First-principles data

compound  space group  case  theory  remark  result  lab value
aluminum gallium oxide (AlGaO3)  R-3, #148  -  GW (G0W0@PBE)  -  calculated direct gap Eg,dir 6.473 eV  AlGaO3 (alloy, R-3c): band gap = 6.45 eV (film, XPS energy-loss onset)
AsTe  F-43m, #216  -  DFT (r2SCAN)  -  heat of formation 0.5 eV/atom  -
aluminum lead vanadium oxide (AlPb2VO6)  Amm2, #38  -  PET-MAD-S 1.6 (machine-learned potential)  -  lowest q = 0 optical phonon frequency ν_opt (minus sign if imaginary) 50.36 cm^-1  -
potassium lanthanum zirconium oxide (KLaZr2O6)  I-42m, #121  +4.5% biaxial strain in the (100) plane  MACE-MPA-0 (machine-learned potential)  -  strain energy 42.96 meV atom⁻¹; average in-plane stress (tensile positive) 9.845 GPa  -
Y3Ir2Ga2Sb2  C2/m  -  DFT (PBEsol)  -  N(E) within ~0.2 eV of EF 0.465 states/eV per atom  -
Ru6Ge2Si  P-6, #174  -1% biaxial strain in the (0001) plane  PW91  -  volume 14 Å^3/atom  -
ordered Ge0.25Si0.75O2  Cmmm, #65  +1.6% biaxial strain in the (001) plane, other dimensions held  HSE06@PBE  -  calculated direct gap Eg,dir 5.551 eV  -
Sn2GeZnO4  -  sheet  HSE06@PBE  doubtful  ionization potential 5.6 eV  -
CsCl-type YCu  -  on the lattice of YRh  DFT (PBE)  doubtful  N(E) within ~0.2 eV of EF 0.571 states/eV per atom; average vF 5.963 10⁵ m/s  -
La2Cl3I3  Amm2  -  optB88-vdW  -  calculated band gap 1.9 eV  -
ordered In0.8Al0.2As  R3m, #160  -  DFT (r2SCAN)  -  heat of formation -0.4 eV/atom  -
scandium indium aluminum nitride (Sc2In3Al2N7)  R3m, #160  -  DFT (PBEsol)  -  volume 11 Å^3/atom  -
Pb5Ge2Si5  P3m1, #156  at 8 GPa  DFT (LDA)  -  volume 23 Å^3/atom  -
Au2WS4  C2/m  -  rev-vdW-DF2  -  density 7.037 g/cm^3; mean nearest-neighbour (NN) spacing 2.292 Å; cell length a 9.127 Å; unit cell dimension b 12.29 Å; unit cell dimension c 7.008 Å; ∠(a, c) of the conventional cell 122.1 °  -
GaN5O14  I-4, #82  +4.5% biaxial strain in the (001) plane  HSE06@PBE  -  calculated direct gap Eg,dir 3.766 eV  -
barium strontium titanium oxide (Ba2SrTi3O9)  P4/mmm, #123  +0.5% uniaxial strain along [001]  DFT (r2SCAN)  -  strain energy 0.258 meV atom⁻¹; uniaxial normal stress (compression negative) 1.315 GPa  -
HfSSe  C2/m, #12  +0.75% shear strain between [010] and [001]  optB88-vdW  without LO-TO splitting  highest-frequency Γ mode without LO–TO splitting 307 cm^-1  -
barium zirconium tantalum oxide (Ba2ZrTaO6)  P4/mmm, #123  -  MACE-MPA-0 (machine-learned potential)  -  modulus of rigidity (Hill average) 75.39 GPa; E_VRH 193.6 GPa; C11 245.0 GPa; C12 112.8 GPa; C13 88.06 GPa; C33 275.5 GPa  -
ordered Cd0.5Zn0.5In2O4  F-43m, #216  -  SevenNet-l3i5 (machine-learned potential)  -  modulus of rigidity (Hill average) 49.79 GPa; E_VRH 133.3 GPa; C11 187.0 GPa; C12 112.3 GPa; C44 60.37 GPa; Poisson's ratio (Hill) 0.338  -
ordered LuGa0.5Al0.5O3  Cm, #8  -  SevenNet-l3i5 (machine-learned potential)  without LO-TO splitting  highest-frequency Γ mode without LO–TO splitting 763 cm^-1  -
tantalum vanadium oxide (TaVO5)  Pmm2, #25  +4.5% shear strain between [010] and [001]  hybrid DFT (HSE06)  -  calculated direct gap Eg,dir 2.619 eV  -
TaNbMo2P4  Imm2  -0.8% biaxial strain in the (100) plane  DFT (PBE)  -  first-shell Mo bond distance (max.) 2.466 Å; lattice strain perpendicular to the (100) planes 0.746 %  -
Mn-Fe-Ni compound Mn2FeNi3  Pmmm, #47  -  vdW-DF-cx  -  total magnetic moment per atom 1.0 μ_B/atom  -
Bi3SbTe6  Pm  -  PBE+D3(BJ)  -  cell length a 7.552 Å; unit cell dimension b 4.356 Å; unit cell dimension c 10.40 Å; density 7.575 g/cm^3; mean nearest-neighbour (NN) spacing 3.065 Å; ∠(a, c) of the conventional cell 104.0 °  -